Simulation summary

r2SCAN+rVV10 predicts that Ra2SbTe2F3 (Aem2) has a volume of 28.4 Å³/atom. DFT-r2SCAN predicts that C15 CaIr2 has a volume of 17.8 Å³/atom. DFT-r2SCAN gives Li2TiS2 (P-3m1) a volume of 15.7 Å³/atom. HSE06+D3 predicts that LaMg2I7 (P21/m) has a volume of 35.0 Å³/atom. DFT-r2SCAN gives Ni4Ga3 (R-3) a volume of 11.7 Å³/atom. DFT-r2SCAN gives PdHgCd2 (Fm-3m) a volume of 18.9 Å³/atom. r2SCAN+rVV10 predicts that K2SeS4 (C2/m) has a volume of 25.0 Å³/atom. r2SCAN+rVV10 predicts that LiCu3HfTe4 (P-43m) has a volume of 25.4 Å³/atom. DFT-r2SCAN gives KNaPdTe2 (Cmc21) a volume of 30.4 Å³/atom. r2SCAN+rVV10 gives Sr2Y4As3 (P-3m1) a volume of 32.4 Å³/atom. DFT-r2SCAN gives BaCaNb4O8 (P2/c) a volume of 13.4 Å³/atom. r2SCAN+rVV10 predicts that Sr2Sb2O2S3 (C2/c) has a volume of 22.0 Å³/atom. DFT (LDA) predicts that RbIF2 (C2/m) has a volume of 23.4 Å³/atom. r2SCAN+rVV10 gives Hf5Te4 (I4/m) a volume of 23.8 Å³/atom. DFT-r2SCAN predicts that TbScW2C3 (Cm) has a volume of 14.0 Å³/atom. r2SCAN+rVV10 predicts that As4Se4 (P21/c) has a volume of 26.9 Å³/atom. In the lab, it shows a volume of 26.63 Å³/atom (diffraction). DFT-PBEsol predicts that B2 TiTc has a volume of 14.4 Å³/atom. In the lab, it shows a volume of 15.04 Å³/atom (diffraction). DFT-r2SCAN predicts that γ-TiH (P42/mmc) has a volume of 9.9 Å³/atom. DFT-r2SCAN gives Sr(HF)2(HF2)F (Pcca) a volume of 10.9 Å³/atom. r2SCAN+rVV10 gives ScI3Cl2 (C2/c) a volume of 37.9 Å³/atom. DFT-r2SCAN gives SrHI (P4/nmm) a volume of 27.4 Å³/atom. Experimentally, it has a volume of 26.91 Å³/atom (diffraction). DFT-PBEsol predicts that Ba2BiVO6 (Cmc21) has a volume of 18.3 Å³/atom. r2SCAN+rVV10 gives Rb2SiF6 (Fm-3m) a volume of 15.9 Å³/atom. DFT-HSE06 predicts that SnP2S6 (R3) has a volume of 26.0 Å³/atom. rev-vdW-DF2 predicts that GaICl4 (C2/m) has a volume of 32.2 Å³/atom. DFT-r2SCAN predicts that Ti2MnBe2 (Fdd2) has a volume of 12.9 Å³/atom. DFT-r2SCAN gives Sc3Ir3SnP2 (P-62m) a volume of 16.4 Å³/atom. r2SCAN+D4 gives Ho3O4Cl (C2/m) a volume of 15.3 Å³/atom. optB86b-vdW gives AlTeI (P21/c) a volume of 35.5 Å³/atom. r2SCAN+rVV10 gives Co2TaTe2 (Pnma) a volume of 19.6 Å³/atom. r2SCAN+rVV10 gives TiO(SO4) (Cc) a volume of 11.7 Å³/atom. As measured, TiO(SO4) (Pnma) has a volume of 12.95 Å³/atom (298 K, diffraction). DFT-r2SCAN predicts that Sr5Mg6Hg4P10 (C2/m) has a volume of 23.6 Å³/atom.